Computed values

ThPb (Pm-3m) / DFT (PBEsol) / formation enthalpy -0.22 eV/atom
YCo4B (P6/mmm, #191), spin polarization neglected / WC / density of states within about 0.4 eV of the Fermi energy 1.427 states/eV per atom / total energy with respect to the ferromagnetically initialised solution 45.10 meV per Co atom
TiGe2O6 (C222), on the lattice of SnGe2O6 / DFT (PBE) / mean distance to the closest neighbouring atom 1.775 Å / mean Ti-site bond distance (CN = 4) 1.826 Å
cristobalite-type BPO4 (I-4), -0.5% uniaxial strain along [110] / RPBE / average ε∞ 2.583 / directionally averaged long-wavelength refractive index 1.607 [lab value: unstrained BPO4 (high-cristobalite type, I-4): refractive index = 1.597 (at 589 nm, mean index); unstrained BPO4 (tetragonal I-4): electronic permittivity = 2.7 (single crystal, in the basal plane, 300 K, FTIR reflectivity)]
AuSbSSe (R3m, #160), P = 2 GPa / DFT (PBEsol) / volumetric strain -5.217 %
CsHgBr3 (P63/mmc, #194) / DFT (PBE) (remark: doubtful: it includes the strain energy of another functional's geometry) / formation enthalpy -1.12 eV/atom
PtNi7Si8 (Cm), +3% uniaxial strain along [010] / DFT (PBE) / volume per atom 12.7 Å³ per atom
rock-salt NaBr (Fm-3m, #225), P = 3 GPa / r2SCAN meta-GGA / cell parameter a 5.729 Å / mass density 3.635 g/cm^3 / mean distance to the closest neighbouring atom 2.864 Å / minimum distance from Br to its nearest neighbors 2.864 Å / longest Br bond length in the first coordination shell 2.864 Å / volumetric strain -9.924 % [lab value: NaBr (NaCl structure, Fm-3m) at ambient pressure: density = 3.2 g/cm³; NaBr (rock-salt (B1), Fm-3m) at ambient pressure: a = 5.96 Å (298 K)]
CsPb2Cl5 (I4/mcm) / PBEsol+D3 / calculated minimum direct energy gap 3.872 eV
ordered Cd0.4Zn0.6S0.8Se0.2 (R3m, #160), P = 1.5 GPa / r2SCAN meta-GGA / volume per atom 22.0 Å³ per atom
Mg2Cd2CaZnSe6 (Cm, #8) / MACE-MPA-0+D3(BJ) (machine-learned potential) / volume per atom 27.8 Å³ per atom
CdSnAs2 (R-3m, #166) / r2SCAN+D3(BJ) / volume per atom 22.4 Å³ per atom
In4Te3 (R-3m, #166) / DFT (PBEsol) / mass density 6.770 g/cm^3 / mean distance to the closest neighbouring atom 3.052 Å / cell parameter a 4.307 Å / lattice parameter c 38.57 Å
Co2SiO5 (Cmc21, #36) / r2SCAN meta-GGA / magnetization M 0.00 μ_B/atom
TiSO5 (Pnma, #62), applied [100]–[001] shear of +1.5% / DFT (PBE) / energy difference ΔE with respect to the unstrained lattice 0.244 meV/atom / τ 0.416 GPa
ordered Mg0.5Hg0.5Se (P4/mmm, #123), P = 1.5 GPa / DFT (PBE) / density of states within about 0.2 eV of the Fermi energy 0.265 states/eV per atom / average Fermi velocity 6.064 10⁵ m/s